{"formula": "ZnTa2O5", "sg": "C2/c", "xc": "r2SCAN", "net magnetization [μB/atom]": 0.00}
{"formula": "FeGaAlRhO6", "sg": "Cm", "xc": "r2SCAN+U", "compression modulus [GPa]": 185}
{"formula": "SnS(P2S6)", "sg": "P1", "xc": "r2SCAN+rVV10", "cell volume per atom [Å3/atom]": 23.2}
{"formula": "MnF3", "sg": "C2/c", "case": "gap: HSE06, wavelength: 589, thickness: 500", "xc": "r2SCAN+U with independent particles and HSE06's gap, at long wavelengths", "static refractive index in the independent-particle approximation": 1.74, "IPA birefringence Δn(0) in the static limit": 0.148}
{"formula": "nickel selenide (NiSe)", "sg": "F-43m", "xc": "r2SCAN+rVV10", "ΔH_f [eV/atom]": -0.22, "measured": "NiSe (phase not stated): formation enthalpy -14.1 kcal/mol (298 K)"}
{"formula": "Be3SiB2", "sg": "Ia-3", "xc": "r2SCAN", "net magnetization [μB/atom]": 0.00}
{"formula": "potassium hexachloromanganate(II) (K4MnCl6)", "sg": "R-3c", "case": "(01-12) face", "xc": "r2SCAN+U+rVV10", "specific surface energy [J/m2]": 0.36}
{"formula": "LaRu3V2O14", "sg": "C2", "xc": "r2SCAN+U", "remark": "the magnetic order is undecided", "net magnetization [μB/atom]": 0.00}
{"formula": "Ru2WO6", "sg": "P21/c", "xc": "r2SCAN", "cell volume per atom [Å3/atom]": 10.7}
{"formula": "LuMoGe", "sg": "P-62m", "xc": "r2SCAN", "ρ_calc [g cm⁻³]": 10.08, "energy relative to the most stable decomposition products [meV per atom]": 200, "cohesive energy [eV/atom]": 5.01, "total density of states (TDOS) at E_F [per eV per atom]": 0.40}
{"formula": "L12 Mn3Ge", "xc": "r2SCAN", "modulus of rigidity (G) [GPa]": 67, "E-modulus [GPa]": 160}
{"formula": "HfMoO4", "sg": "P-1", "xc": "r2SCAN+U", "ΔH_f [eV/atom]": -2.95}
{"formula": "Cu3Ga2P4", "sg": "P-42m", "xc": "r2SCAN+rVV10", "ΔH_f [eV/atom]": -0.10}
{"formula": "Pt2O2(SeO3)", "sg": "Cmc21", "xc": "r2SCAN+rVV10", "ρ_calc [g cm⁻³]": 7.75, "energy relative to the most stable decomposition products [meV per atom]": 76, "cohesive energy [eV/atom]": 4.26, "total density of states (TDOS) at E_F [per eV per atom]": 0.24}
{"formula": "B6Se", "sg": "R-3m", "xc": "a learned potential, on a structure that the potential relaxed and DFT didn't", "volume after relaxation with a machine-learning interatomic potential instead of DFT [Å3/atom]": 9.40, "ΔE_f with both energy and relaxation from an ML potential instead of DFT [eV/atom]": -0.117, "MLP-predicted formation energy with respect to competing phases for a structure relaxed by the MLP only, without DFT [meV per atom]": -8}
{"formula": "boron (B)", "sg": "C2", "case": "spin-unpolarized", "xc": "r2SCAN", "ΔH_f [eV/atom]": 0.07, "measured": "B (amorphous): formation enthalpy 0.9 kcal/mol (298 K, relative to crystalline beta boron)"}
{"formula": "Cu2Be2O5", "sg": "Pca21", "xc": "r2SCAN", "cell volume per atom [Å3/atom]": 9.1}
{"formula": "ZrAsSe", "sg": "Immm", "case": "(001) face", "xc": "r2SCAN+D4", "vacuum work function [eV]": 5.01}
{"formula": "Cs9In5Si7O26", "sg": "P1", "xc": "r2SCANh", "ΔH_f [eV/atom]": -2.36}
{"formula": "FeCo", "sg": "P63/mmc", "xc": "r2SCAN", "cell volume per atom [Å3/atom]": 11.6, "measured": "FeCo (Pm-3m): volume 11.66 Å³/atom (diffraction)"}
{"formula": "Ti2SnO5", "sg": "P-1", "xc": "r2SCAN+rVV10", "theoretical E_g [eV]": 1.11}
{"formula": "BiGa3O6", "sg": "P63/mmc", "xc": "r2SCAN+rVV10", "cell volume per atom [Å3/atom]": 10.4}
{"formula": "CaMnAl2O6", "sg": "P21/c", "xc": "r2SCAN+U", "ΔH_f [eV/atom]": -2.96}
{"formula": "ordered In0.5Ga1.5Se3", "sg": "P1", "xc": "r2SCAN+rVV10", "ΔH_f [eV/atom]": -0.68}
{"formula": "BaNi2TiO6", "sg": "P-1", "xc": "r2SCAN+U", "remark": "the magnetic order is undecided", "net magnetization [μB/atom]": 0.05}
{"formula": "LuTh3Cr8Al6C6", "sg": "Cm", "xc": "r2SCAN", "cell volume per atom [Å3/atom]": 14.6}
{"formula": "potassium permanganate (KMnO4)", "sg": "Pnma", "xc": "r2SCAN", "cell volume per atom [Å3/atom]": 15.7, "measured": "volume 16.20 Å³/atom (diffraction)"}
{"formula": "niobium dioxide (NbO2)", "sg": "I4/mmm", "xc": "r2SCANh", "ΔH_f [eV/atom]": -2.61, "measured": "NbO2 (I): formation enthalpy -794.96 kJ/mol (single crystal, 298.15 K, oxygen bomb calorimetry)"}
{"formula": "Zn2WO5", "sg": "P-1", "case": "spin-unpolarized", "xc": "r2SCAN", "ΔH_f [eV/atom]": -1.95}
{"formula": "Be23Si5N22", "sg": "Pm", "xc": "r2SCAN", "net magnetization [μB/atom]": 0.00}
{"formula": "ThMn4C4", "sg": "I4/m", "case": "(120) face", "xc": "r2SCAN", "specific surface energy [J/m2]": 1.73}
{"formula": "Ag3PdGaO4", "sg": "P2/m", "xc": "PET-MAD, harmonic, on a structure that the potential relaxed and DFT didn't", "frequency of the softest zone-centre optic mode with a machine-learning interatomic potential (negative when imaginary) [cm^-1]": 13, "maximum phonon frequency at Γ from a machine-learned interatomic potential (no NAC) [cm^-1]": 645, "lowest phonon frequency at cell-doubling wavevectors from a machine-learning potential (negative if imaginary) [cm^-1]": -3, "phonon ω_max (MLIP) [cm^-1]": 646}